scheelite-type BiAsO4 by r²SCAN -> theoretical least direct gap 3.65 eV
trigonal ordered MoSe0.5S1.5 (P3m1, #156) by HSE06+D3 -> theoretical least direct gap 1.85 eV, theoretical band gap with spin-orbit coupling 1.13 eV, density 5.92 g/cm³, energy above competing phases 7 meV/atom; vs expt.: MoSe0.5S1.5 (alloy, P63/mmc): optical gap 1.79 eV (1 layer, photoluminescence)